In the lab, ZnSe (F-43m) shows a volume of 22.76 Å³/atom (diffraction). We ran AM05 on cubic zinc monoselenide and found that its V/N is 23.2 A^3/atom.
In experiments on SiO2 (P3121), the volume is 12.62 Å³/atom (diffraction). When low quartz (silicon(IV) oxide) is calculated with DFT (PBEsol), the V/N is 12.9 A^3/atom.
When PdSi2 in I4/mcm, no. 140 is calculated with DFT (PBEsol), the V/N is 14.7 A^3/atom.
We ran MACE-MPA-0 (machine-learned potential) on AlGaIn2O6 in P-6m2, no. 187 (-3% strain applied along the [11-20] axis) and found that its V/N is 11.5 A^3/atom.
Measurements on Cu2O (Pn-3m) at ambient pressure find a volume of 12.96 Å³/atom (diffraction). When dicopper oxide in Pn-3m, no. 224 (at 4 GPa) is calculated with DFT (r2SCAN), the V/N is 12.5 A^3/atom.
We ran PET-OMat-S+D3(BJ) (machine-learned potential) on Zn7S4Se3 in R3m, no. 160 (29% unlike-species pairs, R3m ordering) and found that its V/N is 20.8 A^3/atom.
We ran DFT (LDA) on Ni2GeSi in P21/m (+2% biaxial strain in the (001) plane) and found that its V/N is 12.3 A^3/atom.
We ran DFT (PBEsol) on NiFeO2 in C2/m, no. 12 (-1% strain applied along the [010] axis) and found that its V/N is 9.0 A^3/atom.
As measured, ScN (Fm-3m) has a volume of 11.39 Å³/atom (diffraction). When rock-salt scandium(III) nitride in Fm-3m, no. 225 is calculated with PW91, the V/N is 11.5 A^3/atom.
When CdI2-type hafnium(IV) selenide is calculated with rev-vdW-DF2, the V/N is 25.2 A^3/atom.
We ran PET-OMAD-S+D3(BJ) (machine-learned potential) on Nb2LiNaO6 in R3, no. 146 (-1% strain applied along the [0001] axis) and found that its V/N is 11.0 A^3/atom.
When Pt3CoGe4 in Pm, no. 6 (under biaxial strain of +2.25% in the (001) plane) is calculated with DFT (PBE), the V/N is 16.2 A^3/atom.